With PBE+U, we obtain for CoNa2C2O6 in P-1, #2 a cell parameter a of 4.984 Å, a lattice parameter b of 4.990 Å and a length of lattice vector c of 6.230 Å.

Calculations on HgRuP2 (mercury ruthenium phosphide) in R3m, #160 with LAK yield a density of states within about 0.2 eV of the Fermi energy of 0.777 states/eV per atom and a mean Fermi velocity ⟨v_F⟩ of 3.755 10⁵ m/s.

Calculations on ZnCd3S3Se in Pm, #6 (uniaxial [010] strain of +1.5%) with r2SCAN yield a volume of 24.8 A^3/atom.

With SevenNet-l3i5+D3(BJ) (machine-learned potential), we obtain for LiTaO3 (lithium tantalate) in P4/mbm, #127 an energy relative to the R3c phase of 101.4 meV atom⁻¹.

With PET-OMat-S (machine-learned potential), we obtain for ZnSO4 (zinc sulfate) in F-43m, #216 (P = 1.5 GPa) a frequency of the lowest Γ-point optical mode (negative values denote imaginary frequencies) of -139.8 1/cm.

Calculations on SiGe in Cm, #8 with PET-MAD-S 1.6 (machine-learned potential) yield a volume of 22.3 A^3/atom.

With HSE06@PBE, we obtain for LaGaO3 in Pm-3m (at 2 GPa) a computed smallest direct gap of 5.338 eV. Experiment gives LaGaO3 (orthorhombic perovskite, Pnma) at ambient pressure a band gap of 4.4 eV.

With PBE, we obtain for ZnV2O6 in C2 (remark: doubtful: this method may have relaxed the cell to another structure than the given one) a volume of 14.3 A^3/atom.

With LDA, we obtain for MgZnO2 (magnesium zinc oxide) in P3m1, #156 ((0001) biaxial strain, ε = +1.5%) an ε(0) of 7.5.

Calculations on K2SnCl6 (potassium hexachlorostannate) in Fm-3m, #225 with LDA yield a volume of 24.8 A^3/atom. In the lab, it shows a volume of 27.45 Å³/atom (diffraction).

With LDA, we obtain for the Li-Mg-Pt compound LiMg2Pt in Fm-3m, #225 ((111) plane strained biaxially by +2%, remaining dimensions unchanged) a computed energy gap of 0.00 eV.

With PBE, we obtain for SnSi2O6 in C2, #5 an electron band mass of 0.60 m_e.

Calculations on the Ir-Ni-Ag-Al compound Ir2NiAgAl8 in C222, #21 with MACE-MPA-0 (machine-learned potential) yield an enthalpy of formation of -0.44 eV atom⁻¹.

Calculations on ZrHfGe2O8 in Pm, #6 with PBEsol yield an enthalpy of formation of -2.59 eV atom⁻¹.

Calculations on WN in P63mc (+1.5% biaxial strain in the (0001) plane) with PBEsol yield a volume of 11.8 A^3/atom. As measured, unstrained WN (P-6m2) has a volume of 10.23 Å³/atom (diffraction).

With PBEsol, we obtain for ScAlO3 (scandium aluminate) in R3, #146 ((0001) plane strained biaxially by -1.5%, remaining dimensions unchanged) (remark: doubtful: the k-points may have missed a band edge, or a crossing of bands) an electron band mass of 2.56 m_e.

With PBE, we obtain for Y6V6P17 in Fmm2 a volume of 18.7 A^3/atom.

Calculations on Cd6Se5Te in Cm, #8 ((100) biaxial strain, ε = -1.6%) with PBEsol yield an electron band mass of 0.07 m_e.

Calculations on MgCd2ZnS4 (magnesium cadmium zinc sulfide) in Pm, #6 ((001) biaxial strain, ε = +1.2%) with PBEsol yield a maximum first-shell bond length around cadmium of 2.532 Å and an ε_⊥ (normal to the (001) plane) of -1.266 %.

Calculations on Hf2ZrSnO8 (hafnium zirconium tin oxide) in R3m, #160 with r2SCAN yield a computed smallest direct gap of 3.609 eV.

With GFN1-xTB (tight binding), we obtain for W3MoSe8 (tungsten molybdenum selenide) in Pmm2, #25 ((010) biaxial strain, ε = +1.5%) a computed smallest direct gap of 1.417 eV.

With PBE, we obtain for TaWMo2Se8 in Pmm2 (+3% biaxial strain in the (010) plane, other dimensions held) (remark: doubtful) a density of states within about 0.4 eV of the Fermi energy of 0.259 states/eV per atom.

Calculations on AuBiSe2 (gold bismuth selenide) in P3m1, #156 (P = 8 GPa) with r2SCAN yield a density of states within about 0.2 eV of the Fermi energy of 0.677 states/eV per atom.

With r2SCAN, we obtain for ScHfCu2 in P4/mmm (+1% uniaxial strain along [100]) a computed energy gap of 0.00 eV.

Calculations on TiSiC2 in P63mc, #186 with RPBE yield a hole effective mass m_h* harmonically averaged over directions of 0.689 m_e.

Calculations on Hf3TaSi8 (hafnium tantalum silicide) in C222, #21 with r2SCAN yield a volume of 15.5 A^3/atom.

With PBEsol, we obtain for the Ta-W-Co compound TaWCo6 in P4/mmm, #123 a density of states within about 0.2 eV of the Fermi energy of 0.968 states/eV per atom.

With PBEsol+D3, we obtain for Zn2PCl in P3m1 (remark: doubtful: it includes the strain energy of another functional's geometry) an enthalpy of formation of -0.41 eV atom⁻¹.

Calculations on SnGeSi2O8 in Immm, #71 (P = 3 GPa) with PBEsol yield a cell parameter a of 5.737 Å, a lattice parameter b of 6.126 Å, a length of lattice vector c of 6.280 Å, a mass per unit volume of 5.650 g cm⁻³, an average nearest-neighbor distance of 1.819 Å and a distance from oxygen to the closest atom in its first coordination shell of 1.775 Å.

Calculations on Rb5CuSe3 (rubidium copper selenide) in P-62m, #189 ((11-20) plane strained biaxially by +3%, remaining dimensions unchanged) with r2SCAN (remark: doubtful) yield a hole effective mass m_h* harmonically averaged over directions of 3.130 m_e.

Calculations on YbSnWO6 in P4mm with r2SCAN yield an enthalpy of formation of -2.41 eV atom⁻¹.

With MACE-MPA-0 (machine-learned potential), we obtain for a sheet of CdMnCl4 (cadmium manganese chloride) (+1.2% in-plane biaxial strain) an energy relative to the unstrained structure of 1.612 meV atom⁻¹ and a mean normal membrane stress (tension positive) of 0.489 N/m.